First-principles data

Task: estimate the PET-OMat-S (machine-learned potential) result for β-Sn in I41/amd.
Answer: lowest optical phonon at the zone centre (negative if imaginary) 58.97 cm⁻¹

Q: What does r2SCAN give for ordered Mg₀.₅Zn₀.₅Se in P3m1 ([112̄0] axis strained uniaxially by +2.25%) (remark: without LO-TO splitting)?
A: The highest zone-center phonon is 294 cm⁻¹.

Task: estimate the PBEsol result for Al₆GaSb₇ in I4̄m2 (+0.5% (001) biaxial strain).
Answer: lattice constant a 4.384 Å, lattice constant c 42.81 Å, density 4.375 g/cm³, mean distance to the nearest neighbour 2.672 Å, shortest distance from Sb to its first shell of neighbours 2.662 Å and longest distance from Sb to its first shell of neighbours 2.675 Å

Task: estimate the PBE result for barium zirconate in Cmcm (fixed SrZrO₃ cell).
Answer: calculated band gap 3.45 eV
Experiment gives unstrained BaZrO3 (cubic perovskite, Pm-3m) a band gap of 4.74 eV (UV-visible transmittance).

Task: estimate the r2SCAN result for WSnO₅ in Cc ([010] axis strained uniaxially by -1%) (remark: doubtful).
Answer: hole mass (harmonic mean over directions) 7.590 m_e

Q: What does PBEsol give for a free-standing 2D crystal of ReMoS₃Se (+1.5% uniaxial strain along the shortest lattice vector, other dimensions fixed)?
A: The density of states within about 0.2 eV of the Fermi level is 0.517 states/eV per atom, the energy relative to the unstrained cell is 2.074 meV/atom and the uniaxial stress, positive in tension is 1.492 N/m.

Task: estimate the PBEsol result for Ni₂CoPtGe₂Si₂ in Pm.
Answer: volume 13.1 Å³ per atom

Q: What does PBE give for BiCuRb₂Cl₆ in P3̄m1?
A: The calculated smallest direct gap is 2.010 eV.

Task: estimate the PET-OMAD-S+D3(BJ) (machine-learned potential) result for Ga5AlP3As3 in Pm (+3.6% biaxial strain in the (010) plane).
Answer: volume 21.9 Å³ per atom

Q: What does PBE give for Pb₂Si₃C₂Ge₃ in Imm2?
A: The density is 6.024 g/cm³, the mean distance to the nearest neighbour is 2.239 Å, the lattice constant a is 3.119 Å, the lattice constant b is 3.238 Å, the lattice constant c is 40.43 Å and the mean distance from the Pb site to its first shell of neighbours is 2.872 Å.

Task: estimate the MACE-MPA-0 (machine-learned potential) result for Mo4InSe8 in F-43m (remark: without LO-TO splitting).
Answer: highest zone-center phonon 291 cm⁻¹

Q: What does HSE06@PBE give for AlGaIn₂N₄ in Cm (+2% strain along the [100] axis, no transverse cell relaxation)?
A: The calculated smallest direct gap is 1.611 eV.

Task: estimate the PBE result for ordered Hf₀.₂₅Zr₀.₇₅Si in Pm.
Answer: density 6.659 g/cm³, mean distance to the nearest neighbour 2.606 Å, lattice constant a 5.303 Å, lattice constant b 3.800 Å, lattice constant c 6.985 Å and β of the conventional cell 90.08 °

Task: estimate the PET-OMAD-S (machine-learned potential) result for InH2Cl in P6/mmm.
Answer: lowest optical phonon at the zone centre (negative if imaginary) -51.25 cm⁻¹

Q: What does PBEsol give for ZnCaO₂ in R3̄m (remark: doubtful)?
A: The hole mass (harmonic mean over directions) is 0.893 m_e.

Task: estimate the rev-vdW-DF2 result for SnTiS₂Se₂ in P3m1 (remark: doubtful: the gap is so narrow that the bands may be crossed or inverted).
Answer: calculated smallest direct gap 0.297 eV

Q: What does PBEsol give for Cd3MnAs2I2 in P3m1 (spins ferromagnetic)?
A: The volume is 31.9 Å³ per atom.

Task: estimate the PBEsol result for Sn2SbNbO6 in Amm2 (on the lattice of Pb2SbNbO6).
Answer: mean distance to the nearest neighbour 2.021 Å and mean distance from the Sn site to its 5 nearest neighbours 2.465 Å

Task: estimate the SevenNet-l3i5 (machine-learned potential) result for Sn₅Ge₄Pb in R3m.
Answer: lowest optical phonon at the zone centre (negative if imaginary) 15.72 cm⁻¹

Task: estimate the revPBE result for In3AlP4 in R3m (-1% biaxial strain in the (0001) plane).
Answer: calculated band gap 1.18 eV
When In3AlP4 (alloy, P63mc) is measured, the band gap is 2.05 eV (nanostructure, 300 K, cathodoluminescence).

Task: estimate the r2SCAN result for niobium phosphide in I4₁md (+1.6% (001) biaxial strain).
Answer: energy relative to the unstrained cell 9.320 meV/atom and mean in-plane stress, positive in tension 5.908 GPa

Task: estimate the HSE06 result for a free-standing 2D crystal of cerium tritelluride (under an in-plane biaxial strain of +2%).
Answer: calculated band gap 0.00 eV

Task: estimate the GFN1-xTB (tight binding) result for ordered Si₀.₅Ge₀.₅ in P2₁/m (remark: without LO-TO splitting).
Answer: highest zone-center phonon 429 cm⁻¹
When Si0.5Ge0.5 (diamond-type random alloy, Fd-3m) is measured, the highest zone-centre phonon is 490 cm⁻¹ (film, 300 K, Raman scattering).

Task: estimate the PET-OMat-S (machine-learned potential) result for Nb2CoAlS2 in Pm.
Answer: shear modulus (Hill average) 69.34 GPa and Young's modulus (Hill average) 179.2 GPa